Crystal & Symmetry & Functional & Volume [Å³ per atom] & measured \\
\hline
Cu2PbS2Se & Imm2 & HSE06 & 22.2 & - \\
RbInSe & Cmcm & BEEF-vdW & 36.8 & - \\
Ag2GeTe3 & Cmc21 & PBEsol & 30.3 & - \\
Rb2PbAs2 & Ibam & optB88-vdW & 38.9 & - \\
Ti2S & P-3m1 & r²SCAN & 16.2 & Ti2S (Pnnm): volume 14.72 Å³/atom (diffraction) \\
Ga3AlSbAs3 & Pmm2 & MACE-MPA-0 (machine-learned potential) & 25.1 & - \\
Au2ZnSiTe4 & I-4 & HSE06 & 29.2 & - \\
Ba2ScTaO6 & P4/mmm & HSE06 & 13.9 & - \\